Computed values

rhombohedral SrNiAuGa (space group R3m, #160) by hybrid DFT (HSE06) (remark: without LO-TO splitting) → top optical phonon 202 cm-1
rhombohedral Pb2Cd2S3Se (space group R-3m, #166), +3.6% shear, axes [1-100] and [0001] by hybrid DFT (HSE06) → mean distance to the nearest neighbour 2.820 Å, shortest distance from S to its first shell of neighbours 2.728 Å, longest distance from S to its first shell of neighbours 2.973 Å
monoclinic ZnGaSbS (space group Cm, #8) by r²SCAN+D3(BJ)-ATM → volume 24.1 Å³/atom
trigonal InSnSb (space group P3m1, #156) by hybrid DFT (HSE06) → bulk modulus 34 GPa
hexagonal NbSi2 by MS-PBEl → volume 14.5 Å³/atom; vs measured: volume = 14.60 Å³/atom (diffraction)
B2 YZn (space group Pm-3m) by PET-OMAD-S (machine-learned potential) (remark: without LO-TO splitting) → top optical phonon 148 cm-1
orthorhombic Cd2Zn2S3Se (space group Cmm2, #35) by DFT (r2SCAN) → longest distance from Zn to its first shell of neighbours 2.455 Å
trigonal Ac2NOCl (space group P3m1, #156) by DFT (r2SCAN) → lattice constant a 4.232 Å, lattice constant c 7.554 Å, density 7.363 g/cm³, mean distance to the nearest neighbour 2.618 Å, mean distance from Cl to its 18 nearest neighbours 3.759 Å